DFT results

r2SCAN run on NbMnGaC in P-6m2 (remark: doubtful: it includes the strain energy of another functional's geometry) finished: formation energy = -0.3 eV/atom
r2SCAN run on Sc2S3 in Fddd, at 1 GPa finished: calculated smallest direct gap = 1.353 eV; vs measured: Sc2S3 (Fddd) at ambient pressure: band gap 2.78 eV
optB88-vdW run on PoSe2 in C2/m finished: volume = 29 Å³/atom
SevenNet-0 (machine-learned potential) run on Cu2Al9 in P2_1/c finished: bulk modulus = 80 GPa
SevenNet-0 (machine-learned potential) run on Fe7Ir in I4/mmm finished: lowest optical phonon at the zone centre (negative if imaginary) = 59.37 cm⁻¹
PBEsol run on Ag7Ga3 in C2/m (remark: without LO-TO splitting) finished: highest zone-center phonon frequency = 170 cm-1
r2SCAN run on Na4UO5 in I4/m, uniaxially strained by +1.5% along [001] finished: static dielectric constant = 11
GFN1-xTB (tight binding) run on SiC in P63/mmc finished: volume = 15 Å³/atom; vs measured: SiC (R3m): volume 10.33 Å³/atom (diffraction)
r2SCAN+D3(BJ) run on C4H12F2CuN20 in P4nc finished: net magnetic moment = 0.0 μB/atom
HSE06 run on Sn4SeS3 in Cm, Cm order with 40% unlike pairs (remark: doubtful: it includes the strain energy of another functional's geometry) finished: energy relative to the Cm order with 50% unlike pairs = -0.045 meV/atom
HSE06 run on IrSbTe in P2_1/c finished: calculated smallest direct gap = 1.035 eV
PBEsol run on Al6N5P in R3 finished: elastic constant C13 = 88.24 GPa, elastic constant C33 = 298.5 GPa, elastic constant C44 = 81.89 GPa, Poisson's ratio (Hill average) = 0.267, Vickers hardness (empirical estimate) = 14.00 GPa, longitudinal speed of sound in a polycrystal = 9.712 km/s
PBEsol run on LiBrF6 in R-3m finished: formation energy = -1.4 eV/atom
vdW-DF2 run on HfTiS2Se2 in P2/m finished: volume = 25 Å³/atom
AM05 run on AgPd3Au2Sn8 in Pm finished: density of states within about 0.4 eV of the Fermi level = 0.365 states/eV per atom
GLLB-SC run on double perovskite Cs2AgAsCl6 in Fm-3m finished: calculated smallest direct gap = 3.226 eV